Computed values

Ba3MoO3N2 (Fmm2)
functional: r²SCAN+rVV10
formation enthalpy: -2.2 eV/atom

Bi2Te3 (P-3m1, No. 164)
functional: r²SCAN+rVV10
formation enthalpy: -0.3 eV/atom
experimental value: Bi2Te3 (R-3m): formation enthalpy -79.1 kJ/mol (at 298 K, by electromotive force measurements)

Bi2InSe4Cl (C2/m, No. 12)
functional: r²SCAN+rVV10
formation enthalpy: -0.7 eV/atom

La2Pt2I (P6_3/mmc, No. 194)
functional: r²SCAN+rVV10
cell volume per atom: 30 Å³ per atom

Na2BH4 (P2_1/m, No. 11)
functional: DFT (r2SCAN)
density ρ: 1.02 g/cm³
E_coh per atom: 2.80 eV/atom
DOS at EF: 0.096 per eV per atom

ZnCN2 (I-42d, No. 122)
functional: DD-r²SCANH with spin-orbit coupling
calculated band gap: 6.1 eV
experimental value: band gap 4.32 eV (indirect gap)

TlPb7S8 (Fm-3m, No. 225)
functional: DFT (PBEsol)
total magnetic moment per atom: 0.0 μB/atom

LiAgTe2 (Pnma, No. 62)
functional: r²SCAN+rVV10
calculated band gap: 0.9 eV

RaBa (Fd-3m, No. 227)
functional: linear response in PBEsol
electron-phonon coupling constant: 0.28

Hg4As2ICl (Pmma, No. 51)
functional: r²SCAN+D4
calculated band gap: 0.7 eV

Sr2CaAl3 (R-3m, No. 166)
functional: DFT (r2SCAN)
formation enthalpy: -0.1 eV/atom

LiYCl4 (I4_1/a, No. 88)
functional: r²SCAN+D4
cell volume per atom: 22 Å³ per atom

1T-IrTe2
functional: r²SCAN+D4
formation enthalpy: -0.3 eV/atom

YCoC2 (Amm2, No. 38)
functional: DFT (r2SCAN)
transport spin polarization (negative if minority spins dominate): 0.0 %

TlFeS2 (C2/m, No. 12)
functional: DFT (r2SCAN)
density ρ: 5.49 g/cm³
energy relative to competing phases: -47 meV/atom
E_coh per atom: 3.74 eV/atom
experimental value: TlFeS2 (raguinite): density 6.29 g/cm³ (calculated from measured cell)

YNiSi (Pnma, No. 62)
functional: DFT (r2SCAN)
energy width of the hyperbolic regime: 0.00 eV
C*ab: 6
L* value: 73
a*: 2
colour coordinate b*: 5
lowest plasma energy Ep over electric-field directions: 2.85 eV

YHfTaO6 (P21/c)
functional: hybrid DFT (HSE06)
calculated smallest direct band-gap energy Eg,dir: 6.09 eV
calculated fundamental gap including spin–orbit effects: 6.02 eV
density ρ: 8.03 g/cm³
energy relative to competing phases: 31 meV/atom

La3Te4 (I-43d)
functional: PBEsol, at 300 K with vibrations
atomic volume at room temperature with phonon contributions (PBEsol): 31.29 Å³ per atom
experimental value: volume 31.79 Å³/atom (diffraction)

Mg6SbPN2 (P4/mmm)
functional: DFT (r2SCAN)
electron effective mass: 0.29 m0

ZrCl4 (C2/m, No. 12)
functional: r²SCAN+rVV10
εs: 21

rock-salt AgBr (Fm-3m)
functional: r²SCAN+rVV10
εs: 11
experimental value: static permittivity 12.4 (bromirite)

MgRh2Si (Fm-3m, No. 225)
functional: DFT (PBEsol)
formation enthalpy: -0.8 eV/atom

Rb2S2 (Immm, No. 71)
functional: DFT (r2SCAN)
electronic part of the relative permittivity at the r²SCAN level: 2.78

4H-GaN (P6_3mc, No. 186)
functional: r²SCAN+rVV10
density ρ: 6.15 g/cm³
energy relative to competing phases: -686 meV/atom
E_coh per atom: 4.62 eV/atom
experimental value: GaN (wurtzite, P63mc): density 6.15 g/cm³, cohesive energy 4.64 eV per atom

Ba4Ge (Pm-3m, No. 221)
functional: DFT (r2SCAN)
maximum local moment m_max: 0.24 μB
saturation magnetic polarisation Js: 0.07 T
abs((N_↑ − N_↓)/(N_↑ + N_↓)) at EF: 13 %

Cs2Ni3S4 (Fmmm, No. 69)
functional: r²SCAN+rVV10 with independent particles and HSE06's gap, at long wavelengths
independent-particle birefringence Δn in the long-wavelength limit: 0.177
long-wavelength refractive index (IPA): 2.38

InZrCl4F (C2/m)
functional: hybrid DFT (HSE06)
calculated smallest direct band-gap energy Eg,dir: 3.45 eV

Na4Si5O12 (Ima2, No. 46)
functional: r²SCAN, of the electrons alone, at long wavelengths
linear birefringence: 0.009
refr. index: 1.509

hexagonal La(OH)3
functional: DFT (PBEsol)
calculated smallest direct band-gap energy Eg,dir: 3.70 eV

CdSiP2 (I-42d)
functional: DFT (r2SCAN)
electronic part of the relative permittivity at the r²SCAN level: 9.59

Rb3TaO4 (Pnma)
functional: r²SCAN+rVV10
formation enthalpy: -2.4 eV/atom

RaGaSiH (P3m1, No. 156)
functional: DFT (r2SCAN)
remark: with a line 98% as strong at 892 cm⁻¹
ν (strongest IR line): 1210 cm^-1